First-principles data

According to PET-OMat-S (machine-learned potential), Cs4AuCuAs2 (space group #12) (at p = 4 GPa) has a volume of 31.1 Å³/atom.
According to DFT (PBEsol), Zn3CdSSe2Te (space group Pm) has a polycrystalline longitudinal sound velocity of 4.084 km s⁻¹, a transverse wave speed cT in a polycrystalline solid of 2.091 km s⁻¹ and an elastic Debye temperature θD of 240.8 K.
At the DSH level, Hg3Ga3Te2SeI3 (space group #157) shows a calculated band gap of 1.88 eV.
At the r2SCAN meta-GGA level, ordered Mg0.5Hg0.5GeAs2 (space group #82) (+1.2% strain applied along the [001] axis) shows a lowest q = 0 optical phonon frequency ν_opt (minus sign if imaginary) of 42.53 cm⁻¹.
According to PET-OMAD-S (machine-learned potential), VMo2AlN4 (space group #156) has a B0 of 236 GPa.
At the GW (G0W0 from r²SCAN) level, ScKTe2 (space group #113) shows a calculated smallest direct gap of 1.947 eV.
At the HSE06+D3 level, Mg4Cl3FAt4 (space group #121) shows a calculated smallest direct gap of 2.587 eV.
At the AM05 level, MgPd5 (space group #65) (-1.2% (001) biaxial strain) shows a calculated band gap of 0.00 eV.
According to DFT (PBEsol), LiGaSe2 (space group #115) has an elastic modulus C33 of 55.01 GPa, an elastic modulus C44 of 15.93 GPa, a polycrystalline Poisson's ratio ν (Hill average) of 0.319, a polycrystalline longitudinal sound velocity of 3.864 km s⁻¹, a transverse wave speed cT in a polycrystalline solid of 1.991 km s⁻¹ and an elastic Debye temperature θD of 234.4 K.
At the HSE06 hybrid DFT level, Ti2Se (space group P63/mmc) (-1.2% biaxial strain in the (0001) plane) shows an electronic density of states near the Fermi level (within about 0.2 eV) of 0.407 states/eV per atom, an energy relative to the unstrained structure of 3.211 meV atom⁻¹ and an average of the two in-plane principal stresses (tension taken as positive) of -2.668 GPa.
At the r2SCAN meta-GGA level, Ru2GaP (space group #123) (keeping the Ru2AlP lattice) shows a room-temperature resistivity of 6.2 μΩ cm.
According to HSE06+D3, GaBNAs (space group #187) (at p = 1.5 GPa) (remark: doubtful: two programs disagree under rev-vdW-DF2) has a unit-cell edge length c of 6.783 Å.
At the DFT (PBEsol) level, Ni5PdSn2 (space group #139) shows a polycrystalline longitudinal sound velocity of 5.444 km s⁻¹, a transverse wave speed cT in a polycrystalline solid of 2.878 km s⁻¹ and an elastic Debye temperature θD of 406.9 K.
At the r²SCAN0+SOC level, ordered HgS0.75Se0.25 (space group #156) shows a calculated smallest direct gap of 0.793 eV.
At the DFT (PBEsol) level, ferroelectric orthorhombic HfO2 shows a volume of 10.9 Å³/atom. In the lab, HfO2 (P21/c) shows a volume of 11.53 Å³/atom (diffraction).
According to optPBE-vdW, InGa3Te2S2 (space group P3m1) has a volume of 28.6 Å³/atom.
At the r2SCAN meta-GGA level, NiSiO3 (space group #161) shows a lowest q = 0 optical phonon frequency ν_opt (minus sign if imaginary) of 234.0 cm⁻¹.
According to SOGGA, SnHfSi2O8 (space group P2/m) has a volume of 10.0 Å³/atom.
According to DFT-LDA, HfTeH2 (space group #160) has a B0 of 107 GPa.
At the TM level, HfSiCSn (space group #160) shows an E_form of 0.46 eV/atom.
According to DFT (PBEsol), Mg2TiSnO6 (space group #146) has a total (electronic + ionic) dielectric constant of 15.1.
According to GW (G0W0 from HSE06), Zr3SSe5 (space group #156) (at p = 1 GPa) has a calculated smallest direct gap of 1.898 eV.
According to PET-OMAD-S (machine-learned potential), CuInSn (space group F-43m) has an E_form of -0.03 eV/atom.
According to HSE06 hybrid DFT, Rh5Pb (space group R32) has a lowest q = 0 optical phonon frequency ν_opt (minus sign if imaginary) of -83.71 cm⁻¹.